First-principles data

| crystal | space group | case | theory | remark | result | experiment |
|---|---|---|---|---|---|---|
| Sn2SrCaNb4O12 | I4/mmm | - | MACE-MPA-0 (machine-learned potential) | without LO-TO splitting | maximum zone-center phonon frequency (no LO-TO splitting) 679 cm^-1 | - |
| ordered ZrS1.5Se0.5 | P3m1 | - | rVV10 | - | frequency of the lowest Γ-point optical mode (negative values denote imaginary frequencies) 27.85 cm^-1 | - |
| alpha-NiS | P63/mmc | +1.2% equibiaxial strain in (11-20) | DFT-PBEsol | - | frequency of the lowest Γ-point optical mode (negative values denote imaginary frequencies) 85.36 cm^-1 | - |
| NbMoTe4 | - | two-dimensional structure | r²SCAN+SOC | - | WF 5.06 eV | - |
| HfTa2C3 | P2/m | - | PET-OMAD-S (machine-learned potential) | - | average volume per atom 11.3 Å³ per atom | - |
| CaZn2S2Se | Imm2 | - | DFT-PBEsol | - | bulk modulus 53 GPa | - |
| wurtz-stannite Li2CdSnS4 | - | - | mBJ | - | calculated lowest direct bandgap 3.158 eV | band gap 3.26 eV (powder, diffuse reflectance) |
| Sr2FeNbO6 | P4/mmm | - | DFT (r2SCAN) | - | magnetization M 0.47 Bohr magnetons per atom | - |
| ordered In0.5Al1.5O3 | Cm | - | DFT-PBE | - | ΔEf -2.60 eV atom⁻¹ | - |
| CuCoV2O7 | C2 | - | PBE+U | - | magnetization M 0.00 Bohr magnetons per atom | - |
| Rh3Co7 | P3m1 | +2% equibiaxial strain in (0001) | DFT-PBEsol | - | magnetization M 1.24 Bohr magnetons per atom | - |
| ordered W0.75Mo0.25O3 | Pmm2 | [001] axis strained uniaxially by -3% | HSE06@PBE | - | calculated energy band gap 2.00 eV | - |
| TaNiGe2Si2 | F222 | - | PET-OMat-S (machine-learned potential) | - | average volume per atom 14.9 Å³ per atom | - |
| Pt3Cu | Pmmm | under 10 GPa | DFT-PBE | without LO-TO splitting | maximum zone-center phonon frequency (no LO-TO splitting) 213 cm^-1 | - |
| Mg2PI | P3m1 | - | PBE+D3(BJ) | - | density ρ 2.949 g/cm3; mean distance to the closest neighbouring atom 2.535 Å; a-axis length 4.287 Å; length of lattice vector c 7.305 Å; average Mg-site bond length (first coordination sphere) 2.454 Å | - |
| W4MnFeB4 | P4/m | - | DFT-PBEsol | - | density ρ 14.25 g/cm3; mean distance to the closest neighbouring atom 2.126 Å; a-axis length 5.726 Å; length of lattice vector c 3.161 Å; ⟨dNN⟩ (W site, 6-fold coordination) 2.322 Å | - |